r2SCAN+rVV10 predicts that Ga4As2S3 (Cmc21) has an atomic volume of 22 Å3/atom.
r²SCAN predicts that hexagonal YZrRe4 (P6_3mc) has an atomic volume of 18 Å3/atom.
r2SCAN+rVV10 predicts that tetragonal Mg4HgS5 (I4/m) has an atomic volume of 18 Å3/atom.
r²SCAN gives trigonal Ce3C2N (P-3m1) an atomic volume of 17 Å3/atom.
r²SCAN gives cubic TaIrSi (F-43m) an atomic volume of 17 Å3/atom. In the lab, TaIrSi (Pnma) shows a volume of 14.64 Å³/atom (diffraction).
HSE06 gives rhombohedral MgAl2O4 (R3m) an atomic volume of 9 Å3/atom. Measurements on MgAl2O4 (Fd-3m) find a volume of 9.42 Å³/atom (diffraction).
r2SCAN+U gives orthorhombic V4O9 (Pbcn) an atomic volume of 13 Å3/atom. In experiments on V4O9 (Pnma), the volume is 11.76 Å³/atom (diffraction).
r²SCAN predicts that trigonal V2Mn (P-3m1) has an atomic volume of 13 Å3/atom.
r²SCAN predicts that monoclinic SrLaZnTaO6 (P2_1) has an atomic volume of 13 Å3/atom.
r²SCAN gives cubic Lu6Os6Ga17 (Fm-3m) an atomic volume of 17 Å3/atom.
r²SCAN predicts that La2CeYTi2O10 (Pm) has an atomic volume of 15 Å3/atom.
r²SCAN gives Dy15SbO24 (R3) an atomic volume of 15 Å3/atom.
r2SCAN+rVV10 gives BiS2 (C2/m) an atomic volume of 24 Å3/atom.
r2SCAN+rVV10 gives cubic Sc2CuAl (Fm-3m) an atomic volume of 18 Å3/atom.
PBEsol gives hexagonal Ti2PbB2 (P-6m2) an atomic volume of 13 Å3/atom.
r²SCAN gives trigonal NaZr3Nb6N6S6 (P-31m) an atomic volume of 16 Å3/atom.